LuPb2 (I4/mmm): calculated and measured properties

Lattice constant a. Calculations give 3.91 Å with PBE and 3.898 Å with r2SCAN. In the lab it is 3.706 Å (diffraction).

Lattice constant c. Calculations give 11.04 Å with r2SCAN and 11.32 Å with PBE. In the lab it is 13.12 Å (diffraction).

Volume. Calculations give 27.36 Å³/atom with r2SCAN+rVV10, 27.78 Å³/atom with r2SCAN+SOC, 28.68 Å³/atom with PET-OMat-S (machine-learned potential), 27.94 Å³/atom with r2SCAN, 27.19 Å³/atom with r2SCAN+rVV10+SOC, 27.15 Å³/atom with PBEsol, 28.86 Å³/atom with PBE and 26.93 Å³/atom with PET-OMAD-S (machine-learned potential). In the lab it is 30.03 Å³/atom (diffraction).